orthorhombic GaAl4AsSb4 (Imm2) / r2SCAN+rVV10 / ΔEf: -0.27 eV/atom
scheelite dysprosium vanadate(001) slab, 5.6 Å thick layer / DFT-PBEsol (remark: doubtful: the gap is so narrow that the bands may be crossed or inverted) / computed band gap: 0.02 eV [measured: bulk DyVO4 (I41/amd): band gap = 3.72 eV (powder, diffuse reflectance)]
trigonal RaCa2Sb2(10-11) slab (P-3m1), 11.9 Å thick layer / DFT (r2SCAN) / conduction band minimum below the vacuum level: 1.91 eV
tetragonal ZrScCo4Al2 (P4/mmm) / DFT-PBEsol / net spin moment: 0.13 μB per atom